Computed values

## LuMnCo4 (P6/mmm)
DFT (r2SCAN) results
largest atomic magnetic moment: 3.24 μB
magnetisation μ<sub>0M</sub>: 1.34 T
absolute value of the spin polarization at E<sub>F</sub>: 60 %
min(E<sub>non</sub>-FM) − E<sub>FM</sub>: 104 meV per magnetic atom

## orthorhombic Cs<sub>2</sub>MgBrCl<sub>3</sub> (Pnma)
HSEsol results
volume: 35.7 Å^3/atom

## tetragonal K<sub>2</sub>OsNbO<sub>6</sub> (P4/mmm)
DFT (r2SCAN) results
net magnetization: 0.00 μB/atom

## rhombohedral LaFeO<sub>2</sub> (R-3m)
r2SCAN+U results
largest atomic magnetic moment: 2.92 μB
magnetisation μ<sub>0M</sub>: 0.00 T
min(E<sub>non</sub>-FM) − E<sub>FM</sub>: -213.3 meV per magnetic atom

## orthorhombic ordered PtCd<sub>0.5</sub>Zn<sub>1.5</sub> (Cmmm)
DFT (r2SCAN) results
net magnetization: 0.00 μB/atom

## orthorhombic CoF<sub>3</sub> (Pnma)
r2SCAN+U results
volume: 12.3 Å^3/atom
experiment: CoF3 (R-3c): volume 12.09 Å³/atom (diffraction)

## cubic PaGe<sub>3</sub> (Pm-3m)
DFT-PBEsol results
fully quasi-harmonic average linear thermal expansivity at 300 K using the PBEsol functional: 12.0 10⁻⁶/K
PBEsol thermal expansion mode cancellation ratio −α<sub>neg</sub>/α<sub>pos</sub> at 300 K: 0.0 %

## orthorhombic RbAgO<sub>2</sub> (Cmcm)
r2SCAN+rVV10 results
shear modulus of elasticity: 14 GPa
Young's modulus (Y): 38 GPa

## rhombohedral Li<sub>4</sub>Sn (R-3m)
DFT (r2SCAN) results
formation energy from the elements: -0.37 eV atom⁻¹

## HfB (Cmcm)
DFT-PBE results
calculated bandgap: 0.00 eV
experiment: HfB (phase not stated): band gap 0 eV (a metal, no gap)

## LiIrAl2 (Fm-3m)
DFT-PBE results
shear modulus of elasticity: 62 GPa
Young's modulus (Y): 162 GPa

## orthorhombic ordered KBr<sub>0.5</sub>Cl<sub>0.5</sub> (Cmc2<sub>1</sub>)
HSEsol results
calculated bandgap: 5.76 eV

## CeNi2 (Fd-3m)
DFT (r2SCAN) results
volume: 15.3 Å^3/atom
experiment: volume 15.71 Å³/atom (diffraction)

## tetragonal MgZrNi<sub>2</sub>Sb<sub>2</sub> (I-42d)
hybrid DFT (HSE06) results
calculated bandgap: 0.41 eV

## AcPtSb (F-43m)
hybrid DFT (HSE06) results
calculated bandgap: 0.06 eV

## monoclinic Li<sub>3</sub>V<sub>2</sub>O<sub>5</sub> (P2<sub>1</sub>/m)
r2SCAN+U results
volume: 8.7 Å^3/atom